Computed values

Formula  Space group  Case  Functional  Remark  Result  experiment
MoGaGe  Fdd2, no. 43  -  r2SCAN  -  energy of formation -0.13 eV per atom  -
CaSb₂Te₄  R3̄m, no. 166  -  HSE06  -  theoretical band gap 0.88 eV  -
MgTi₆C₃O₆  P3̄1m, no. 162  -  r2SCAN  -  theoretical band gap 0.00 eV  -
LiZn₂GaO₄  Pmn2₁, no. 31  -  HSE06  -  theoretical band gap 3.73 eV  -
PtSi2  Pa-3  -  r2SCAN  -  density 8.21 g/cm³; energy above competing phases 202 meV/atom; cohesive energy 5.26 eV/atom; states at Fermi level 0.52 per eV per atom  -
Ba₂YPd₃  Cmcm, no. 63  -  r2SCAN  -  density 6.75 g/cm³; energy above competing phases 47 meV/atom; cohesive energy 4.07 eV/atom; states at Fermi level 0.57 per eV per atom  -
LiNi₅Sn₃  P6₃22, no. 182  (0001) face  r2SCAN  -  surface energy 1.11 J/m²  -
Ba₄Hf₄O₁₁(O₂)  Immm, no. 71  -  r2SCAN  -  energy of formation -3.42 eV per atom  -
CuReO4  Pnma  -  r²SCAN+U+rVV10  -  net moment 0.00 μB per atom  -
GeSeS  I2₁2₁2₁, no. 24  -  r²SCAN+rVV10  -  density 4.04 g/cm³; energy above competing phases 4 meV/atom; cohesive energy 3.63 eV/atom  GeSeS (α): density = 4 g/cm³
MgZrRu₂  Fm3̄m, no. 225  (310) face  r2SCAN  -  work function 3.82 eV  -
YSiTe₃  R3̄, no. 148  -  HSE06  -  theoretical least direct gap 1.83 eV; theoretical band gap with spin-orbit coupling 1.33 eV  -
SbAs7O20  P1  (021) surface  r²SCAN+rVV10  may be polar  surface energy 1.32 J/m²  -
CsSc₂Zr₂N₅  P2₁/m, no. 11  -  r2SCAN  -  elongation of the equilibrium shape 1.05; share of the equilibrium shape on its main form of face 93 %  -
Ce₃CmO₈  Pm3̄m, no. 221  -  r2SCAN  -  theoretical gap's slope with the logarithm of the volume -2.71 eV; gap's slope with pressure 14.5 meV per GPa; theoretical least direct gap's slope with the logarithm of the volume -2.69 eV; growth of the moments for 1% more volume 0.46 %  -
Ag₂Ta₃Se₆  Cmc2₁, no. 36  without spin polarization  r2SCAN  -  energy of formation -0.70 eV per atom  -
RbAgCuVS₄  Ama2, no. 40  -  r2SCAN  -  energy of formation -0.90 eV per atom  -
Ba₁₉Se₂₁  P1̄, no. 2  -  r²SCAN+rVV10  -  energy of formation -2.24 eV per atom  -
Ho₄GaSbS₉  Aea2, no. 41  (010) face  r2SCAN  -  surface energy 0.71 J/m²  -
Ti₄Fe₇Si  P3̄m1, no. 164  -  r2SCAN  -  mean energy of a set of vacancies 2.18 eV  -
CuZrTiO₅  P2₁2₁2₁, no. 19  (001) face  r²SCAN+U+rVV10  -  surface energy 1.46 J/m²  -
Mg₂Ni₃Pt  R3̄m, no. 166  neutral Mg vacancy (V_Mg), at the Mg-rich extreme  r2SCAN  -  defect formation energy 2.17 eV  -
Ga₄Al₂O₉  C2/m, no. 12  -  HSE06  -  volume 10.1 Å³ per atom  -
Dy₃Ni₆Al₂  Im3̄m, no. 229  -  r2SCAN  4f moments left out  net moment 0.00 μB per atom  -
La₂MoO₆  I4₁/acd, no. 142  -  r2SCAN  -  volume 15.0 Å³ per atom  La2MoO6 (I-42m): volume = 14.85 Å³/atom (diffraction)
InAl₃Te₆  P3₁, no. 144  -  r2SCAN  -  energy of formation -0.52 eV per atom  -
Mg2ZrRh2  I4/mmm  -  r2SCAN  -  energy of formation -0.68 eV per atom  -
Cu₁₉As₂  P3̄, no. 147  (101̄0) face  r2SCAN  -  work function 4.39 eV  -
BaAu₂SnSe₄  P4̄2₁c, no. 114  -  HSE06  -  theoretical least direct gap 2.57 eV; theoretical band gap with spin-orbit coupling 2.37 eV  -
Fe2Pt3Al  P21/m  (001) surface  r2SCAN  -  work function 4.84 eV  -
Ca₄Sc₇ZrO₁₆  Pmc2₁, no. 26  -  r2SCAN  -  energy of formation -3.63 eV per atom  -
LaNbO₃  Pnma, no. 62  (101) face  r2SCAN  -  surface energy 1.12 J/m²  -